Simulation summary

crystal & space group & system & theory & remark & calculated bandgap [eV] & lab value \\
\hline
Ru2Cu3Al5 & C2/m & (110) surface, 11.9 Å film & BLYP & - & 0.0 & - \\
CoPtSi2 & Pmc21 & - & r2SCAN & - & 0.0 & - \\
LiZnP & F$\bar{4}$3m, #216 & - & RPBE & - & 1.4 & band gap = 2.04 eV (optical measurement at room temperature) \\
Zr3Al & - & (0001) film, about 10 Å thick, with Hf for the outermost Zr & optB88-vdW & - & 0.0 & - \\
CdZnSSe & P3m1, #156 & - & PBE & - & 0.6 & Cd0.5Zn0.5S0.5Se0.5 (wurtzite, P63mc): band gap = 2.43 eV (film, 300 K, optical transmission) \\
Nb$_3$TiO$_8$ (010) & Cmmm, #65 & t$_{film}$ = 3.5 Å & PBE & - & 0.0 & - \\
AlInN$_2$ & P4/mmm, #123 & - & HSE06@PBE & - & 2.4 & Al0.5In0.5N (alloy, wurtzite, P63mc): optical gap = 2.56 eV (film, sputtered on sapphire, degenerate n-type 10^20-10^21 cm-3, Burstein-Moss shifted) \\
CdZn$_3$O$_4$ & P3m1, #156 & - & HSE06@PBE & - & 1.7 & CdZn3O4 (alloy, P63mc): band gap = 2.46 eV (film, near-band-edge luminescence) \\
InAl4GaN6 & Cm & - & HSE06@PBE & - & 3.5 & - \\
LuTaO$_4$ & Pc, #7 & - & LDA & - & 3.6 & - \\
SnPbO$_2$ & P4/nmm, #129 & - & LDA & - & 0.6 & - \\
GeSi$_3$ & Cmcm, #63 & - & PW91 & - & 0.5 & - \\
WTeCrMoO$_{12}$ & P4, #75 & - & AM05+U & - & 0.2 & - \\
MoSSe & P-3m1 & sheet, 5 layers & HSE06@PBE & - & 1.1 & MoSSe (P3m1): optical gap = 1.78 eV (film, 1 layer, 0 K, photoluminescence of the neutral exciton) \\
W4TaMo3 & Pm & - & PBE & - & 0.0 & - \\
stishovite (SiO$_2$) & P4$_2$/mnm, #136 & (001) face, t$_{film}$ = 6.7 Å & revPBE & - & 2.5 & bulk SiO2 (P42/mnm): optical gap = 8.75 eV (single crystal, 290 K, optical absorption threshold) \\
CsLi3S2 & P-3m1 & - & HSE06 & - & 3.6 & - \\
Rb2PdC2 & P-3m1 & (11-20) surface, 5.3 Å film & PBE & - & 0.9 & Rb2PdC2 (P-3m1): optical gap = 2.77 eV (at the absorption edge's inflection point, at an unstated temperature, by diffuse reflectance, on a powder) \\
LaTe3 & Cmcm & - & PBEsol+D3(BJ) & - & 0.0 & band gap = 0 eV (a metal, no gap) \\
B$_3$As$_2$Sb (11$\bar{2}$0) & P3m1, #156 & t$_{film}$ = 7.0 Å & WC & - & 0.4 & - \\
Na3PS2Se2 & P21 & - & HSE06+D3(BJ) & - & 2.5 & - \\
3R-WSe$_2$ & - & - & HSE06@PBE & - & 1.3 & WSe2 (P63/mmc): band gap = 1.25 eV (an indirect gap, at an unstated temperature) \\
monoclinic InGaO3 & C2/m & (100) surface, 6.4 Å film & HSE06@PBE & doubtful: differences from other cells or methods may come from unequal k-meshes, smearings or other settings & 3.6 & bulk InGaO3 (β-Ga2O3 type, C2/m): band gap = 3.3 eV (approximate) \\
In3P2As & Imm2 & (100) surface, 6.3 Å film & HSE06@PBE & - & 1.1 & - \\
Sr$_2$CN$_2$Cl$_2$ (100) & C2/m, #12 & t$_{film}$ = 14.3 Å & HSE06@PBE & - & 4.4 & - \\
K$_4$CdP$_2$ & R$\bar{3}$m, #166 & - & LDA & - & 0.7 & - \\
LuAsO$_4$ & I4$_1$/amd, #141 & - & r2SCANh & - & 5.5 & - \\
RuNi$_2$Si$_6$ (100) & I4/mmm, #139 & t$_{film}$ = 7.8 Å & PBE & - & 0.0 & - \\
B20 CoSi (001) & P2$_1$3, #198 & t$_{film}$ = 6.6 Å & rSCAN & - & 0.0 & - \\
TiNi$_2$AuZn$_2$ (110) & P4mm, #99 & t$_{film}$ = 6.3 Å & revPBE & - & 0.0 & - \\
rhombohedral Bi$_2$Se$_3$ & - & - & RPBE & - & 0.2 & band gap = 0.2 eV (trigonal layered, optical measurement) \\
AlScGaN$_3$ (110) & I4mm, #107 & t$_{film}$ = 8.6 Å & HSE03 & - & 2.5 & - \\